DFT-r2SCAN gives intermetallic Ti$_3$Cu (P4/mmm) a volume of 16 Å³ per atom. Experiment gives Ti3Cu (P4/mmm) a volume of 15.53 Å³/atom (diffraction). DFT-r2SCAN gives cesium ruthenium arsenide (CsRu$_2$As$_2$) (I4/mmm) a volume of 24 Å³ per atom. DFT-r2SCAN predicts that FeCoSi4 (P4/mmm) has a volume of 13 Å³ per atom. DFT-r2SCAN gives tantalum beryllium boride (TaBe$_3$B) (Pm-3m) a volume of 10 Å³ per atom. DFT-r2SCAN predicts that copper scandium oxide (CuScO$_2$) (P2/c) has a volume of 12 Å³ per atom. As measured, CuScO2 (P63/mmc) has a volume of 12.79 Å³/atom (250 K, diffraction). DFT-r2SCAN gives intermetallic NiRhZn$_2$ (Fm-3m) a volume of 12 Å³ per atom. DFT-r2SCAN predicts that LaAgAl3 (I4mm) has a volume of 21 Å³ per atom. DFT-r2SCAN predicts that potassium lanthanum yttrium oxide (K$_2$LaYO$_4$) (C2/m) has a volume of 17 Å³ per atom. DFT-r2SCAN predicts that TcSiP (Cmc21) has a volume of 14 Å³ per atom. r2SCAN+rVV10 gives NaAgO (I4/mmm) a volume of 17 Å³ per atom. Experiment gives it a volume of 17.43 Å³/atom (diffraction). DFT-r2SCAN predicts that hafnium germanide (HfGe) (Cmcm) has a volume of 18 Å³ per atom. r2SCAN+rVV10 gives actinium gallium fluoride (AcGaF$_6$) (R-3) a volume of 12 Å³ per atom.